Computed values

At the PBE level, In2Ga3As5 (Imm2) (-2.4% biaxial strain in the (001) plane) shows a volume per atom of 25.3 A^3/atom. According to LDA, CuGaSe2 (Pmn21) has a volume per atom of 21.2 A^3/atom. Measurements on CuGaSe2 (I-42d) find a volume of 21.76 Å³/atom (293 K, diffraction). At the PBE level, rhombohedral SnHgSiO (R3m) shows a volume per atom of 24.0 A^3/atom. At the PET-OMat-S (machine-learned potential) level, monoclinic MoCrTa₂P₄ (Pm) shows a volume per atom of 15.0 A^3/atom. At the PBE level, Zn6AlBi (R-3m) shows a volume per atom of 18.6 A^3/atom. At the vdW-DF-C09 level, D022 Al₃Ta (I4/mmm) (-1% [001] uniaxial strain) shows a volume per atom of 15.7 A^3/atom. Measurements on unstrained Al3Ta (I4/mmm) find a volume of 15.75 Å³/atom (293 K, diffraction). According to SevenNet-0 (machine-learned potential), orthorhombic YIn₂Sc₂N₅ (Imm2) has a volume per atom of 12.8 A^3/atom. At the SevenNet-l3i5+D3(BJ) (machine-learned potential) level, rhombohedral GaInO₃ (R32) (R3 ordered phase, 75% dissimilar pairs) shows a volume per atom of 11.5 A^3/atom. Experiment gives GaInO3 (P63/mmc) a volume of 11.42 Å³/atom (diffraction).